Simulation summary

Calculations on GaPNSb [P3m1, No. 156] with SevenNet-0 (machine-learned potential) (remark: doubtful: it relaxed to a cell whose proportions differ from the given one's by over 8%; without LO-TO splitting) yield a maximum zone-center phonon frequency (no LO-TO splitting) of 823 cm^-1.

Calculations on Y3ScP4 [Pm-3m, No. 221] with PBEsol (remark: without LO-TO splitting) yield a maximum zone-center phonon frequency (no LO-TO splitting) of 309 cm^-1.

Calculations on Hf3GeO8 [P-42m, No. 111] (at the lattice parameters of Hf3ZrO8) with r2SCAN (remark: without LO-TO splitting) yield a maximum zone-center phonon frequency (no LO-TO splitting) of 726 cm^-1.

With r2SCAN, we obtain for zinc germanium dinitride [R3m, No. 160] (remark: without LO-TO splitting) a maximum zone-center phonon frequency (no LO-TO splitting) of 793 cm^-1. In experiments on ZnGeN2 (Pna21), the highest zone-centre phonon is 785.9 cm⁻¹ (single crystal, polarized micro-Raman).

Calculations on HfVN2 [P-6m2] (+2.4% biaxial strain in the (0001) plane) with PBEsol (remark: without LO-TO splitting) yield a maximum zone-center phonon frequency (no LO-TO splitting) of 657 cm^-1.

Calculations on AgCuRu [P3m1, No. 156] with PET-OMat-S (machine-learned potential) (remark: without LO-TO splitting) yield a maximum zone-center phonon frequency (no LO-TO splitting) of 221 cm^-1.

Calculations on SnGe2N4 [R3m, No. 160] with PET-OMAD-S (machine-learned potential) (remark: without LO-TO splitting) yield a maximum zone-center phonon frequency (no LO-TO splitting) of 840 cm^-1.

With PBEsol, we obtain for Ca3BiCl3 [Pm-3m, No. 221] (remark: without LO-TO splitting) a maximum zone-center phonon frequency (no LO-TO splitting) of 257 cm^-1.

With rev-vdW-DF2, we obtain for ReSSe [P-3m1, No. 164] (remark: without LO-TO splitting) a maximum zone-center phonon frequency (no LO-TO splitting) of 378 cm^-1.

With PET-OMat-S (machine-learned potential), we obtain for BeGeP2 [I-42d] (-1.5% uniaxial strain along [001]) (remark: without LO-TO splitting) a maximum zone-center phonon frequency (no LO-TO splitting) of 603 cm^-1.

With PBE, we obtain for Ge2SSe [R-3m, No. 166] (remark: without LO-TO splitting) a maximum zone-center phonon frequency (no LO-TO splitting) of 191 cm^-1.

Calculations on CdZn3O4 [P3m1, No. 156] with PET-OMAD-S+D3(BJ) (machine-learned potential) (remark: without LO-TO splitting) yield a maximum zone-center phonon frequency (no LO-TO splitting) of 584 cm^-1.

Calculations on HgMg2STe2 [P3m1] with PBE (remark: without LO-TO splitting) yield a maximum zone-center phonon frequency (no LO-TO splitting) of 332 cm^-1.

Calculations on Ge2SiN4 [Cc, No. 9] ([010] axis strained uniaxially by -3%) with PBEsol (remark: without LO-TO splitting) yield a maximum zone-center phonon frequency (no LO-TO splitting) of 907 cm^-1.

With PET-OMAD-S+D3(BJ) (machine-learned potential), we obtain for In5Al2SbAs6 [Imm2, No. 44] (remark: without LO-TO splitting) a maximum zone-center phonon frequency (no LO-TO splitting) of 350 cm^-1.

Calculations on HfTi3Si2Ge2 [Pmm2] with PET-OMAD-S (machine-learned potential) (remark: without LO-TO splitting) yield a maximum zone-center phonon frequency (no LO-TO splitting) of 353 cm^-1.

With PET-MAD-S 1.6 (machine-learned potential), we obtain for Tl2TeCl6 [Fm-3m, No. 225] (remark: without LO-TO splitting) a maximum zone-center phonon frequency (no LO-TO splitting) of 303 cm^-1.

With PBEsol, we obtain for L10 PdZn (remark: without LO-TO splitting) a maximum zone-center phonon frequency (no LO-TO splitting) of 215 cm^-1.

Calculations on beta-plumbic oxide [P42/mnm, No. 136] ([001] axis strained uniaxially by -3%) with PBEsol (remark: without LO-TO splitting) yield a maximum zone-center phonon frequency (no LO-TO splitting) of 628 cm^-1. Experimentally, unstrained PbO2 (P42/mnm) has a highest zone-centre phonon of 653 cm⁻¹ (Raman).

With PBEsol, we obtain for chalcopyrite magnesium silicon arsenide (remark: without LO-TO splitting) a maximum zone-center phonon frequency (no LO-TO splitting) of 389 cm^-1.

With PET-MAD-S 1.6 (machine-learned potential), we obtain for AgCu2Sn [Pm, No. 6] (remark: without LO-TO splitting) a maximum zone-center phonon frequency (no LO-TO splitting) of 196 cm^-1.

With PET-OMat-S (machine-learned potential), we obtain for ScBN2 [R3m, No. 160] (remark: without LO-TO splitting) a maximum zone-center phonon frequency (no LO-TO splitting) of 966 cm^-1.

With PET-MAD-S 1.6 (machine-learned potential), we obtain for Cs2PdAgF6 [Fm-3m, No. 225] (remark: without LO-TO splitting) a maximum zone-center phonon frequency (no LO-TO splitting) of 424 cm^-1.

Calculations on GeSi7 [P-43m, No. 215] (-0.75% isotropic strain within the (001) plane) with PBEsol (remark: without LO-TO splitting) yield a maximum zone-center phonon frequency (no LO-TO splitting) of 504 cm^-1.

Calculations on CuPt-ordered InGaSb2 [R3m] with r2SCAN (remark: without LO-TO splitting) yield a maximum zone-center phonon frequency (no LO-TO splitting) of 207 cm^-1.

Calculations on Sc3TlN [Pm-3m, No. 221] with PBE (remark: without LO-TO splitting) yield a maximum zone-center phonon frequency (no LO-TO splitting) of 457 cm^-1.

Calculations on CuInSnO4 [Pmc21, No. 26] with SevenNet-l3i5 (machine-learned potential) (remark: without LO-TO splitting) yield a maximum zone-center phonon frequency (no LO-TO splitting) of 604 cm^-1.

With SevenNet-l3i5 (machine-learned potential), we obtain for Mg3AlGaO6 [R3m, No. 160] (remark: without LO-TO splitting) a maximum zone-center phonon frequency (no LO-TO splitting) of 671 cm^-1.

Calculations on Ge2Si [I-4m2] (+2% biaxial strain in the (110) plane, other dimensions held) with PET-MAD-S 1.6 (machine-learned potential) (remark: without LO-TO splitting) yield a maximum zone-center phonon frequency (no LO-TO splitting) of 383 cm^-1.

Calculations on Mg4Sn3SiN8 [P3m1, No. 156] with PBE (remark: without LO-TO splitting) yield a maximum zone-center phonon frequency (no LO-TO splitting) of 910 cm^-1.

Calculations on PbTiI6 [R3] with vdW-DF2 (remark: without LO-TO splitting) yield a maximum zone-center phonon frequency (no LO-TO splitting) of 169 cm^-1.

With PBEsol, we obtain for bismuth antimonide [R3m, No. 160] (remark: without LO-TO splitting) a maximum zone-center phonon frequency (no LO-TO splitting) of 115 cm^-1.